Calculated properties

Compound  Space group  System  Functional  Remark  Result  observed
gallium yttrium nitride Ga3YN4  Amm2  -  MACE-MPA-0 (machine-learned potential)  -  volume 13.4 Å³/atom  -
LiLa3In4  I4mm  -  SevenNet-0 (machine-learned potential)  without LO-TO splitting  highest zone-center phonon 183 cm-1  -
Nb2CrSe4  C2/m  +2% uniaxial strain along [100]  r²SCAN  doubtful  density of states within about 0.2 eV of the Fermi level 0.764 states/eV per atom; energy relative to the unstrained cell 3.029 meV/atom; uniaxial stress, positive in tension 2.631 GPa  -
cadmium nickel titanium telluride CdNiTiTe4  -  2D sheet, +1% in-plane biaxial strain  GGA-PBE  -  magnetic moment 0.05 μB/atom  -
Fe  Fm-3m  -  GGA-PBEsol  doubtful  bulk modulus 319 GPa  Fe (bcc, Im-3m): bulk modulus 168 GPa
TiSi2O6  C222  in the GeSi2O6 lattice  GGA-PBEsol  -  mean distance to the nearest neighbour 1.616 Å; mean distance from the Ti site to its 4 nearest neighbours 1.771 Å  -
LiMg2Tl  Fm-3m  -  PBE+D3  -  volume 20.8 Å³/atom  volume 19.97 Å³/atom (diffraction)
indium gallium selenide In3GaSe4  P3m1  (11-20)-plane biaxial strain: +1%, cell clamped out of plane  HSE06@PBE  -  calculated band gap 0.92 eV  -
Ni3Sn2Bi2 intermetallic  C2/m  -1% (010) biaxial strain  PET-OMat-S (machine-learned potential)  -  volume 19.5 Å³/atom  -
strontium copper iron oxide Sr3CuFe2O6  P4/mmm  -  MACE-MPA-0 (machine-learned potential)  -  elastic constant C44 33.65 GPa  -
cadmium zinc sulfide CdZn4S5  R3m  +2.4% (10-10) biaxial strain  Stillinger-Weber (force field)  -  energy relative to the unstrained cell 8.878 meV/atom; mean in-plane stress, positive in tension 2.777 GPa  -
Hf2CN  P4/mmm  -  SevenNet-0 (machine-learned potential)  -  volume 12.1 Å³/atom  -
Ga3P2N  Cmc21  +1.6% uniaxial strain parallel to [001]  GGA-PBEsol  -  longest distance from Ga to its first shell of neighbours 2.021 Å; mean transverse strain -0.264 %  -
ZrSi5N8  I-4  -  LDA  -  volume 10.3 Å³/atom  -
scandium indium nitride ScInN2  R-3m  +3% (11-20) biaxial strain  GGA-PBEsol  without LO-TO splitting  highest zone-center phonon 549 cm-1  -
InBi  Immm  -  MACE-MPA-0 (machine-learned potential)  -  volume 30.6 Å³/atom  InBi (P4/nmm): volume 29.88 Å³/atom (diffraction)